Calculations on PtScP in Pnma with DFT (r2SCAN) yield a formation energy from the elements of -1.35 eV per atom. With DFT (r2SCAN), we obtain for Zr3La4O12 in P-1 a formation energy from the elements of -3.74 eV per atom. Calculations on In5RbS8 in C2/m with DFT (r2SCAN) yield a formation energy from the elements of -0.89 eV per atom. Calculations on NpO2 in Fm-3m with DFT (r2SCAN) yield a formation energy from the elements of -3.69 eV per atom. Experimentally, it has a formation enthalpy of -1070 kJ/mol (298 K). With r²SCAN+rVV10, we obtain for GaSe2 in P1 a formation energy from the elements of -0.50 eV per atom. With r²SCAN+rVV10, we obtain for AgYBaTe2Se in Cmcm a formation energy from the elements of -1.61 eV per atom. With DFT (r2SCAN), we obtain for Sc2ZnGeO6 in R3 a formation energy from the elements of -2.76 eV per atom. With DFT (r2SCAN), we obtain for GdKP4O12 in C2/c a formation energy from the elements of -2.65 eV per atom. Calculations on BiCuOS in P4/nmm with DFT (r2SCAN) yield a formation energy from the elements of -0.76 eV per atom. Calculations on monoclinic SnLi2O3 in C2/c with DFT (r2SCAN) yield a formation energy from the elements of -2.06 eV per atom. Calculations on Ga2BaO4 in Ama2 with DFT (r2SCAN) yield a formation energy from the elements of -2.44 eV per atom. With DFT (r2SCAN), we obtain for Sc3P in Pnma a formation energy from the elements of -0.89 eV per atom. Calculations on V5S6 in P-31c with DFT (r2SCAN) yield a formation energy from the elements of -1.31 eV per atom. Calculations on ThSO6H2 in Pnma with DFT (r2SCAN) yield a formation energy from the elements of -2.20 eV per atom. With r²SCAN+U, we obtain for MoInCaF6 in P-31c a formation energy from the elements of -2.99 eV per atom. With DFT (r2SCAN), we obtain for MnY6Si2S14 in P3 a formation energy from the elements of -1.88 eV per atom.